First-principles data

| Compound | Symmetry | Method | Result | experimental value |
|---|---|---|---|---|
| half-Heusler ZrCoSb | - | OFR2 | unit cell dimension a 6.043 Å | a = 6.074 Å (300 K, powder XRD) |
| Ca2Mg5Si8O22(OH)2 | C2/m | DFT-PBEsol | unit cell dimension a 9.875 Å; unit cell dimension b 18.044 Å; length of lattice vector c 5.288 Å; lattice angle β 104.62 deg | - |
| olivine Co₂SiO₄ | - | AM05 | V/N 10.0 Å^3/atom | volume 10.56 Å³/atom (diffraction) |
| CdCl2-type NiI₂ | - | OFR2 | spin contribution to the Ni magnetic moment 1.32 μ_B | ordered moment 1.6 μB (for Ni, at 4.2 K) |
| CrBr3 | R-3 | r2SCAN+rVV10 | ΔH_f -1.08 eV per atom | formation enthalpy -432.6 kJ/mol (298.15 K) |
| FePS3 | C2/m | DFT-r2SCAN | unit cell dimension a 5.907 Å; unit cell dimension b 10.334 Å; length of lattice vector c 6.949 Å; lattice angle β 106.64 deg | a = 5.958, b = 10.31, c = 6.73 Å (powder X-ray diffraction, on the paper's own axes) |
| chalcopyrite CuInSe₂ | - | DFT-PBE | longitudinal sound speed c_l 3.87 km/s; speed of sound (shear) 1.98 km/s; Debye temperature 222 K | longitudinal speed of sound 3.77 km/s (diamond-like, literature experiment), transverse speed of sound 2.1 km/s (diamond-like, literature experiment), Debye temperature 218 K (chalcopyrite) |
| defect stannite HgIn₂Te₄ | - | optB88-vdW | ΔH_f -0.26 eV per atom | - |
| cubic ZnSc₂S₄ | #227 | vdW-DF3-opt2 | V/N 20.4 Å^3/atom | - |
| marcasite-type RuAs₂ | - | r2SCAN+rVV10 | atomisation energy per atom 4.74 eV per atom | - |
| Be2SiO4 | R-3 | BLYP | V/N 9.2 Å^3/atom | volume 8.82 Å³/atom (diffraction) |
| orthorhombic BaTi₄O₉ | #59 | RPBE | V/N 13.1 Å^3/atom | - |
| B1 CrN | - | revPBE | spin contribution to the Cr magnetic moment 2.12 μ_B | ordered moment 2.4 μB (for Cr, in the orthorhombic phase below the Néel point, by neutron diffraction) |
| srebrodolskite (Ca₂Fe₂O₅) | - | vdW-DF2 | spin contribution to the Fe magnetic moment 3.48 μ_B | ordered moment 4.5 μB (for Fe, 4.2 K) |
| rhombohedral LiSn₂As₂ | #166 | MS2 | V/N 23.4 Å^3/atom | - |
| orthorhombic MgFe₂O₄ | #74 | B3LYP | isotropic shear modulus 85.4 GPa; aggregate Young's modulus 221 GPa; ν (polycrystalline) 0.291 | MgFe2O4 (alloy, Fd-3m): shear modulus 80.1 GPa (ultrasonics at 300 MPa) |